DFT results

We ran HSE06 on Ti2FeIr2PdZnGa in I212121 (-2.4% uniaxial strain along [100]) and found that its density of states within about 0.4 eV of the Fermi energy is 0.305 states/eV per atom, its degree of spin polarisation around EF is 15.18 % and its maximum site-projected spin moment is 2.596 μ_B.
When Mg6S5Se in #12 is calculated with DD-RSH-CAM, the calculated lowest direct bandgap is 4.002 eV.
We ran CHGNet 0.3.0+D3(BJ) (machine-learned potential) on C20H28Br2O4 in P21/c (at 2 GPa) and found that its volume per atom is 7.8 A^3/atom. As measured, C20H28Br2O4 (P21/c) at ambient pressure has a volume of 9.72 Å³/atom (100 K, diffraction).
We ran HSE06 on BeMg2SeTe2 in Imm2 (+1.2% biaxial strain in the (010) plane) and found that its calculated band-gap energy is 2.63 eV.
When NaCaCoH6 in #216 is calculated with PBEsol, the ΔEf is -0.46 eV atom⁻¹.
We ran r2SCAN on HfRhCuZn in #119 and found that its ΔEf is -0.47 eV atom⁻¹.
When SrMgPd2Zn in I-4m2 is calculated with LDA (VWN), the density of states within about 0.2 eV of the Fermi energy is 0.362 states/eV per atom.
When Si20H46N2O2Zn2 in #2 is calculated with HSE06+D3, the volume per atom is 14.2 A^3/atom.